Pb2ScNbO6 (Amm2) | DFT (LDA) | calculated band gap Eg: 2.47 eV; vs experiment: Pb2ScNbO6 (alloy, Pm-3m): band gap = 3.2 eV (optical absorption edge)
Cd3HgTe4 (Cm), +2% biaxial strain in the (100) plane | DFT (PBEsol) | atomic volume: 35.1 A^3/atom
Pd2Co7Sn3 (P3m1) | DFT (PBEsol) | magnetic moment: 0.75 μB/atom
γ''-NbNi3 (I4/mmm) | PW91 | DOS near EF (about ±0.2 eV): 0.436 states/eV per atom | mean Fermi velocity ⟨vF⟩: 3.907 10⁵ m/s
NiCu2Zn (P4/mmm), +1% equibiaxial strain in (001) | DFT (PBEsol) | DOS near EF (about ±0.2 eV): 0.281 states/eV per atom | mean Fermi velocity ⟨vF⟩: 6.462 10⁵ m/s | strain-induced change in total energy: 1.315 meV per atom | mean biaxial stress (tension positive): 1.860 GPa
Bi2S3, sheet, +1.5% uniaxial strain along a shortest lattice vector | DFT (LDA) | ionization potential: 6.46 eV
scheelite SrWO4 (I41/a), -1.5% equibiaxial strain in (001) | DFT (r2SCAN) | reciprocal of the direction-averaged inverse hole effective mass: 2.391 m0 | strain-induced change in total energy: 3.581 meV per atom | mean biaxial stress (tension positive): -2.430 GPa
Na3GaF6 (Fm-3m) | hybrid DFT (HSE06) | calculated direct band gap: 7.849 eV
CuSnO2 (P4mm), -1.2% biaxial strain in the (001) plane | PBE+D3(BJ) (remark: doubtful) | DOS near EF (about ±0.2 eV): 0.306 states/eV per atom | mean Fermi velocity ⟨vF⟩: 4.217 10⁵ m/s | mean biaxial stress (tension positive): -2.549 GPa
AgFeSiO4 (Pnma) | PBE+U | atomic volume: 11.9 A^3/atom
MoSSe (P-6m2), -1.6% uniaxial strain along [1-100] | PBE+D3(BJ) | calculated band gap Eg: 0.77 eV; vs experiment: MoSSe (P3m1): band gap = 1.96 eV (film, 1 layer, 13 K, scanning tunnelling spectroscopy)
CsGeI2Br (Pmmm), +2% equibiaxial strain in (001) | PET-OMAD-S (machine-learned potential) | lowest zone-center optical phonon frequency (negative if imaginary): -107.9 cm⁻¹
SrNi2As2 (I4/mmm) | DFT (PBE) | lattice parameter a: 4.155 angstrom | cell length c: 10.64 angstrom | volumetric mass density: 6.416 g/cc | avg. NN distance rNN: 2.561 angstrom; vs experiment: a = 4.137, c = 10.188 Å (ThCr2Si2-type tetragonal, single crystal, 124 K, single-crystal x-ray diffraction)
SrSc2NiO5 (I4/mcm) | PBE+U | largest atomic spin magnetic moment: 1.690 μB
Sc4GeTe7 (P-3m1) | r²SCAN+rVV10 | reciprocal of the direction-averaged inverse hole effective mass: 0.403 m0
NbTiN2 (P4/mmm), at the lattice parameters of HfTiN2 | DFT (PBEsol) | avg. NN distance rNN: 2.183 angstrom | average of the 6 shortest interatomic distances from the Nb site: 2.186 angstrom
CaMgAsBr (Pmm2), at the lattice parameters of CaMgAsI | DFT (PBE) | lowest zone-center optical phonon frequency (negative if imaginary): -48.98 cm⁻¹
CoFe2O4 (Fd-3m), -3% equibiaxial strain in (001) | DFT (PBEsol) | volumetric mass density: 6.117 g/cc | avg. NN distance rNN: 1.889 angstrom | shortest bond length from Co to its first coordination sphere: 1.881 angstrom | d_max from Co to its first coordination shell: 1.881 angstrom | strain perpendicular to the (001) plane: 3.935 %; vs experiment: unstrained CoFe2O4 (inverse spinel, Fd-3m): density = 5.32 g/cm³
CoMnV2O7 (C2), -1.5% uniaxial strain along [010] | DFT (PBEsol) | largest atomic spin magnetic moment: 3.558 μB | strain-induced change in total energy: 0.609 meV per atom | stress along the uniaxial loading direction (positive for tension): -1.020 GPa
BaAlSiH (P3m1), +1% biaxial strain in the (0001) plane, other dimensions held | revPBE (remark: doubtful: the k-points may have missed a band edge, or a crossing of bands) | calculated direct band gap: 1.164 eV
Cd3S2Te (P3m1) | DFT (PBE) | atomic volume: 29.2 A^3/atom
Ti3Si5C8 (P-4), at the lattice parameters of Zr3Si5C8 | DFT (r2SCAN) | avg. NN distance rNN: 1.976 angstrom | average of the 4 shortest interatomic distances from the Ti site: 2.089 angstrom
Ti3V2N5 (R-3m), +3% uniaxial strain along [0001] | DFT (PBEsol) | atomic volume: 9.1 A^3/atom
In2AlSbAs2 (I-4m2), ε_biax = -3% in the (001) plane, all other strains zero | PET-OMat-S (machine-learned potential) | strain-induced change in total energy: 19.55 meV per atom | mean biaxial stress (tension positive): -3.771 GPa